## MoReS$_4$ (space group C2/m, no. 12), two-dimensional structure, 2-layer stack
LDA results
density of states within about 0.2 eV of the Fermi level: 0.455 states/eV per atom

## Cs$_2$CoNiCl$_6$ (space group P$\bar{3}$m1, no. 164), neutral Cs interstitial (Cs$_\text{i}$), vs. pure elements, 30 atoms/cell
MACE-MPA-0 (machine-learned potential) results
formation energy: -0.21 eV

## SnGe$_7$C$_4$ (space group Cm, no. 8), substitutional P on the Ge site (PGe) (site 1 of 7), substituted fraction x = 1/21
r²SCAN+D3(BJ) results
remark: doubtful: it includes the strain energy of another functional's geometry
substitution energy: 1.10 eV

## Cs2SnBrI5 (space group I4mm), neutral I vacancy (site 2 of 2), 36-atom cell
HSE06 results
calculated widest gap near the Fermi level: 1.718 eV
calculated gap between filled and empty levels: 0.000 eV
net spin moment of the cell: 1 μB
largest spin moment on one atom: 0.098 μB
experiment: Cs2SnBrI5 (alloy, Fm-3m): band gap 1.38 eV (film, optical absorption edge)